Calculated properties

compound & symmetry & expt. & method & V/N [Å3/atom] \\
\hline
AgNO3 & P21212 & AgNO3 (Pbca): volume = 12.97 Å³/atom (diffraction) & r2SCAN+SOC & 13.2 \\
Mg3Pd2Ag3 & No. 189 & - & PET-OMat-S (machine-learned potential) & 17.7 \\
GaSe & No. 12 & GaSe (P63/mmc): volume = 24.13 Å³/atom (diffraction) & r2SCAN+D3(BJ) & 24.6 \\
Ni3Cu7 & No. 12 & - & MEAM (force field) & 11.5 \\
Lu6IrTe2 & No. 189 & - & optPBE-vdW & 25.4 \\
HfNb3CN2 & Imm2 & - & r2SCAN+rVV10 & 12.4 \\
Y3Sc3P2As3Sb & Cm & - & r2SCAN & 22.9 \\
Ca2Co2CuO5 & No. 38 & - & MACE-MPA-0 (machine-learned potential) & 12.4 \\
Ba5Se2S2Te & No. 8 & - & PET-OMAD-S (machine-learned potential) & 35.3 \\
AgGe2As3 & No. 9 & - & HSE06 & 23.9 \\
BaAgAlGa2 & No. 5 & - & PBEsol & 22.2 \\
Sc2Zr3N4 & No. 164 & - & r2SCAN+D3(BJ)-ATM & 13.0 \\